Simulation summary

monoclinic AgBeAlTe3 (Cc) (carriers: holes) was studied in HSE06 with spin-orbit coupling where it matters, averaged at 300 K, over all directions, where its average hole effective mass (HSE06) equals 0.61 m₀.
Within HSE06 with spin-orbit coupling where it matters, averaged at 300 K, over all directions, triclinic AgGaSi3H2Br2Cl (P-1) (carriers: holes) is found to have an average hole effective mass (HSE06) of 0.46 m₀.
orthorhombic CuBeAl2GeAs3S2 (C222) (carriers: holes) was studied in HSE06 with spin-orbit coupling where it matters, averaged at 300 K, over all directions, where its average hole effective mass (HSE06) equals 0.67 m₀.
Within HSE06 with spin-orbit coupling where it matters, averaged at 300 K, over all directions, Ag2Al4AsPS4 (Pmc21) (carriers: holes) is found to have an average hole effective mass (HSE06) of 0.60 m₀.
tetragonal Th2N2Te (I4/mmm) was studied in HSE06 with spin-orbit coupling where it matters, averaged at 300 K, over all directions, where its average hole effective mass (HSE06) equals 0.36 m₀.
Within HSE06 with spin-orbit coupling where it matters, averaged at 300 K, over all directions, orthorhombic ZnInAl4As5Te (Pmc21) (carriers: holes) is found to have an average hole effective mass (HSE06) of 0.54 m₀.
monoclinic MgZnBe2Te4 (P21) was studied in HSE06 with spin-orbit coupling where it matters, averaged at 300 K, over all directions, where its average hole effective mass (HSE06) equals 0.53 m₀.
trigonal ordered BeSe0.5S0.5 (P3m1) was studied in HSE06 with spin-orbit coupling where it matters, averaged at 300 K, over all directions, where its average hole effective mass (HSE06) equals 0.54 m₀.
Within HSE06 with spin-orbit coupling where it matters, averaged at 300 K, over all directions, rhombohedral LuAuO2 (R-3m) is found to have an average hole effective mass (HSE06) of 0.68 m₀.
Within HSE06 with spin-orbit coupling where it matters, averaged at 300 K, over all directions, rhombohedral thallium indium disulfide (R-3m) is found to have an average hole effective mass (HSE06) of 0.36 m₀.
tetragonal MgGa2Te4 (I-4) was studied in HSE06 with spin-orbit coupling where it matters, averaged at 300 K, over all directions, where its average hole effective mass (HSE06) equals 0.66 m₀.
Within HSE06 with spin-orbit coupling where it matters, averaged at 300 K, over all directions, CaMgSbCl (R-3m) is found to have an average hole effective mass (HSE06) of 0.47 m₀.
AgSi2H2Br (P21/m) was studied in HSE06 with spin-orbit coupling where it matters, averaged at 300 K, over all directions, where its average hole effective mass (HSE06) equals 1.34 m₀.
Within HSE06 with spin-orbit coupling where it matters, averaged at 300 K, over all directions, orthorhombic indium monosulfide (Pnnm) is found to have an average hole effective mass (HSE06) of 0.75 m₀.
Within HSE06 with spin-orbit coupling where it matters, averaged at 300 K, over all directions, monoclinic Mg2Al2GeTe3 (P21) (carriers: holes) is found to have an average hole effective mass (HSE06) of 0.66 m₀.
Mg4InPTe4 (Cmc21) (carriers: holes) was studied in HSE06 with spin-orbit coupling where it matters, averaged at 300 K, over all directions, where its average hole effective mass (HSE06) equals 1.01 m₀.
monoclinic ordered BeTe0.2S0.8 (P21) (carriers: holes) was studied in HSE06 with spin-orbit coupling where it matters, averaged at 300 K, over all directions, where its average hole effective mass (HSE06) equals 0.92 m₀.
tetragonal Cu3Al3Si5P8Se4 (I-4) (carriers: holes) was studied in HSE06 with spin-orbit coupling where it matters, averaged at 300 K, over all directions, where its average hole effective mass (HSE06) equals 0.87 m₀.
Within HSE06 with spin-orbit coupling where it matters, averaged at 300 K, over all directions, monoclinic Al3AsS3 (Pc) is found to have an average hole effective mass (HSE06) of 2.93 m₀.
monoclinic ordered ZnTe0.5S0.5 (Cm) was studied in HSE06 with spin-orbit coupling where it matters, averaged at 300 K, over all directions, where its average hole effective mass (HSE06) equals 0.42 m₀.
SrMgSbCl (R-3m) was studied in HSE06 with spin-orbit coupling where it matters, averaged at 300 K, over all directions, where its average hole effective mass (HSE06) equals 0.50 m₀.
AgHg2BS4 (Pmn21) was studied in HSE06 with spin-orbit coupling where it matters, averaged at 300 K, over all directions, where its average hole effective mass (HSE06) equals 1.17 m₀.
triclinic Mg2Be6Te3Se5 (P1) was studied in HSE06 with spin-orbit coupling where it matters, averaged at 300 K, over all directions, where its average hole effective mass (HSE06) equals 0.47 m₀.
tetragonal Be2GeSiP4 (I-4) was studied in HSE06 with spin-orbit coupling where it matters, averaged at 300 K, over all directions, where its average hole effective mass (HSE06) equals 0.45 m₀.
chalcopyrite CuBSe2 was studied in HSE06 with spin-orbit coupling where it matters, averaged at 300 K, over all directions, where its average hole effective mass (HSE06) equals 0.53 m₀.
trigonal SrCu2GeSe2S2 (P3121) (carriers: holes) was studied in HSE06 with spin-orbit coupling where it matters, averaged at 300 K, over all directions, where its average hole effective mass (HSE06) equals 0.99 m₀.
Within HSE06 with spin-orbit coupling where it matters, averaged at 300 K, over all directions, CaBePH (P4/nmm) is found to have an average hole effective mass (HSE06) of 0.64 m₀.
Within HSE06 with spin-orbit coupling where it matters, averaged at 300 K, over all directions, TlGaTe2 (C2/c) (carriers: holes) is found to have an average hole effective mass (HSE06) of 0.32 m₀. Experiment gives TlGaTe2 (I4/mcm) a hole mass of 0.73 m_e (Hall effect analysis).
tetragonal CdIn2GeN4 (I-42m) was studied in HSE06 with spin-orbit coupling where it matters, averaged at 300 K, over all directions, where its average hole effective mass (HSE06) equals 0.85 m₀.
Within HSE06 with spin-orbit coupling where it matters, averaged at 300 K, over all directions, rhombohedral SmInS2 (R-3m) (remark: without spin-orbit coupling) is found to have an average hole effective mass (HSE06) of 0.31 m₀.
Within HSE06 with spin-orbit coupling where it matters, averaged at 300 K, over all directions, tetragonal SrAl2Te4 (P4/nbm) (carriers: holes) is found to have an average hole effective mass (HSE06) of 0.56 m₀.
Within HSE06 with spin-orbit coupling where it matters, averaged at 300 K, over all directions, Cu2BeSiSe2S2 (Pc) (carriers: holes) is found to have an average hole effective mass (HSE06) of 0.66 m₀.